{"formula": "terbium tetraboride", "sg": "P4/mbm", "xc": "rev-vdW-DF2", "C33 [GPa]": 441, "C44 [GPa]": 117, "C66 [GPa]": 134}
{"formula": "zinc aluminate spinel", "sg": "Fd-3m", "xc": "HSE06+D3", "lattice parameter a [angstrom]": 8.023, "observed": "a = 8.089 Å (295 K, synchrotron powder X-ray diffraction)"}
{"formula": "AlB2-type ScB2", "sg": "P6/mmm", "xc": "HSE06+D3", "formation energy [eV atom⁻¹]": -1.00, "observed": "formation enthalpy = -63.3 kcal/mol (298 K)"}
{"formula": "HgTe", "sg": "F-43m", "xc": "r2SCAN+D4", "TO phonon wavenumber at the Brillouin zone centre [cm-1]": 104, "observed": "zone-centre TO phonon = 119 cm⁻¹ (zincblende, 77 K)"}
{"formula": "L10 NbIr", "xc": "optB86b-vdW", "lattice parameter a [angstrom]": 2.857, "cell length c [angstrom]": 3.875, "observed": "a = 2.848, c = 3.859 Å (diffraction)"}
{"formula": "delafossite copper aluminum oxide", "sg": "R-3m", "xc": "PBE0", "atomic volume [Å^3/atom]": 10.0, "observed": "volume = 10.04 Å³/atom (diffraction)"}
{"formula": "zircon-type bismuth vanadate", "xc": "AM05", "orientation-averaged shear modulus G [GPa]": 37.7, "Young's modulus (isotropic average) [GPa]": 102, "isotropic transverse contraction ratio": 0.352, "C11 [GPa]": 185, "C12 [GPa]": 42.3, "C13 [GPa]": 85.7}
{"formula": "manganese aluminate spinel", "xc": "RPBE", "B_0 [GPa]": 169, "observed": "bulk modulus = 200 GPa (single crystal, Brillouin scattering)"}
{"formula": "chalcopyrite CuInS2", "sg": "I-42d", "xc": "r2SCAN+D4", "calculated direct gap E_g^dir [eV]": 0.40, "observed": "band gap = 1.53 eV (bulk)"}
{"formula": "RhSi", "sg": "P21/c", "xc": "PBE+D3", "lattice parameter a [angstrom]": 4.571, "b lattice parameter [angstrom]": 4.576, "cell length c [angstrom]": 5.513, "crystallographic angle β [deg]": 116.40, "observed": "a = 4.588, b = 4.568, c = 5.535 Å (on the paper's own axes)"}
{"formula": "trinickel boride", "sg": "Pnma", "xc": "PET-OMATPES (a learned potential that was trained on r2SCAN), at its own relaxed structure and not DFT's", "atomic volume [Å^3/atom]": 9.2, "observed": "volume = 9.48 Å³/atom (293 K, diffraction)"}
{"formula": "goslarite (ZnSO4·7H2O)", "xc": "r2SCAN0", "C33 [GPa]": 36.4, "C44 [GPa]": 11.9, "C66 [GPa]": 19.5}